AM05 run on orthorhombic LaSF (lanthanum fluorosulfide) in Pnma, No. 62, chlorine-on-fluorine substitution, sublattice concentration 1/8 finished: computed widest gap near the Fermi level = 2.881 eV, computed gap between filled and empty levels = 2.881 eV [experimental value: undoped LaSF (P4/nmm): band gap = 2.71 eV (powder, diffuse reflectance)]
LDA run on RhNi2Te6 in P-31m finished: computed band gap = 0.00 eV
MS-B86bl run on monoclinic CaHK3O8P2 in C2/m, No. 12, neutral missing calcium atom, 60-atom host supercell, chemical potentials taken from the elemental phases (remark: doubtful: it includes the strain energy of another functional's geometry) finished: defect formation energy = 9.35 eV
HSE06 run on orthorhombic ordered MgS0.25Te0.75 in Pmn2_1, No. 31, bromine-on-sulfur substitution, sublattice concentration 1/4 (remark: doubtful: it includes the strain energy of another functional's geometry) finished: substitution energy = 2.39 eV
HSE06 run on tetragonal Ta-Ru-Co compound Ta2Ru3Co3 in P-4m2, No. 115, niobium-on-tantalum substitution (next to 8 Co and 4 Ru), sublattice concentration 1/8 (remark: doubtful: it includes the strain energy of another functional's geometry) finished: substitution energy = 0.31 eV
AM05 run on rhombohedral Au-Sn compound Au2Sn3 in R-3c, No. 167, (10-10) surface plane, 8.4 Å thick film finished: work function = 4.06 eV
HSE06 run on PdPtNi4B2 in Pm finished: computed band gap = 0.00 eV
r²SCAN run on rhombohedral Ba-Mg compound Ba2Mg17 in R-3m, No. 166, neutral missing magnesium atom (12-fold site), 38 atoms/cell finished: mean outward shift of the defect site's first shell of neighbours = -0.002 Å, largest shift of a host atom = 0.091 Å
TM run on cubic Sr-Ca-Pt-Au compound SrCaPtAu in F-43m, No. 216, (110) surface plane, 10.2 Å thick film (remark: doubtful) finished: density of states within about 0.2 eV of the Fermi level = 0.464 states/eV per atom
PBEsol run on monoclinic CsCl2 (cesium chloride) in C2/m, No. 12 finished: lattice constant a = 20.91 Å, lattice constant b = 4.707 Å, lattice constant c = 4.707 Å, density = 2.997 g/cm³, mean distance to the nearest neighbour = 2.754 Å, β of the conventional cell = 102.8 °
PBEsol run on orthorhombic La-Ni compound La2Ni3 in Cmce, No. 64, (110) surface plane, 4.4 Å thick film finished: surface energy = 1.00 J/m²
HISS run on orthorhombic HgSSeZn in P222_1, No. 17, (110) surface plane, 4.1 Å thick film finished: electron affinity = 3.54 eV
optB88-vdW run on orthorhombic ZrPdSb (zirconium palladium antimonide) in Pnma, No. 62, neutral zirconium-on-palladium antisite defect, 24 atoms/cell finished: density of states within about 0.4 eV of the Fermi level = 0.585 states/eV per atom
LDA run on trigonal K3Ta2PbO9 (potassium tantalum lead oxide) in P-3m1, No. 164, neutral missing potassium atom (site 2 of 2), 30 atoms/cell finished: density of states within about 0.4 eV of the Fermi level = 0.511 states/eV per atom
r2SCAN+D3(BJ) run on SrPF in Cmcm finished: density of states within about 0.4 eV of the Fermi level = 0.140 states/eV per atom
PBEsol run on PdAg3 in P63/mmc, (10-10) surface, 9.8 Å film (remark: doubtful) finished: density of states within about 0.2 eV of the Fermi level = 0.334 states/eV per atom
mBEEF run on rhombohedral RbNdO2 (rubidium neodymium oxide) in R-3m, No. 166 finished: net moment = 0.75 μB per atom
HSE06 run on Fe3Ni in R-3m, (0001) surface, 4.8 Å film finished: work function = 3.91 eV
HSE06 run on cubic Sc-Ir-Co-In compound ScIrCoIn in F-43m, No. 216, (110) surface plane, 8.9 Å thick film finished: work function = 4.16 eV
PBEsol run on hexagonal Mg3Y3CuGe2 (magnesium yttrium copper germanide) in P-62m, No. 189, (10-10) surface plane, 18.6 Å thick film finished: surface energy = 1.35 J/m²
AM05 run on trigonal Ag-Cu-In compound Ag4CuIn in P3m1, No. 156, (11-20) surface plane, 4.4 Å thick film (remark: doubtful: it includes the strain energy of another functional's geometry) finished: surface energy = 1.10 J/m²
r²SCAN run on monoclinic La2NaSSe3Tl in Pm, No. 6 finished: hole mass (harmonic mean over directions) = 0.406 m_e, energy of mixing from NaLa2TlSe4 and NaLa2TlS4 in the P2/m structure = -1.790 meV/atom
rVV10 run on Cd3SSe2 in P3m1, P substituting for Se (site 2 of 4), 25% P finished: computed gap between filled and empty levels = 0.000 eV
optB88-vdW run on hexagonal CMo2N2Ta in P-6m2, No. 187 finished: density of states within about 0.2 eV of the Fermi level = 0.332 states/eV per atom
r²SCAN run on triclinic Fe3Al2Si3 (iron aluminum silicide) in P-1, No. 2, molybdenum-on-aluminum substitution (13-fold site), sublattice concentration 1/8 (remark: doubtful) finished: substitution energy = 1.92 eV
HSE12 run on monoclinic Br4I2K2Ti in C2/m, No. 12, (001) surface plane, 6.2 Å thick film finished: ionization potential = 6.88 eV
r2SCAN+rVV10 run on Zn3Cd3SnGe5As12 in P1 (remark: doubtful: the gap is so narrow that the bands may be inverted) finished: hole mass (harmonic mean over directions) = 0.048 m_e
BEEF-vdW run on hexagonal Ir-Co-Pt compound IrCo6Pt in P-6m2, No. 187, neutral missing cobalt atom (site 1 of 2), 24 atoms/cell finished: density of states within about 0.4 eV of the Fermi level = 1.082 states/eV per atom, spin polarisation near the Fermi level = -42.31 %, net spin moment of the cell = 32.76 μB, largest spin moment on one atom = 1.836 μB
GAM run on HfTe2 in R-3m, sheet, 1 layer (remark: doubtful) finished: work function = 4.52 eV
PBEsol run on tetragonal Mg-Sc-Ni compound Mg3ScNi4 in P4/mmm, No. 123, (110) surface plane, 4.4 Å thick film finished: density of states within about 0.2 eV of the Fermi level = 0.761 states/eV per atom
PET-OMat-S (machine-learned potential) run on orthorhombic Ba2CdS3 (barium cadmium sulfide) in Pnma, No. 62, scandium-on-barium substitution (10-fold site), sublattice concentration 1/16 finished: substitution energy = 1.22 eV
r2SCAN+D4 run on tetragonal La-Au-Ga compound La2AuGa7 in P-4m2, No. 115, neutral helium interstitial, 30-atom host supercell, chemical potentials taken from the elemental phases (remark: doubtful: it includes the strain energy of another functional's geometry) finished: defect formation energy = 1.93 eV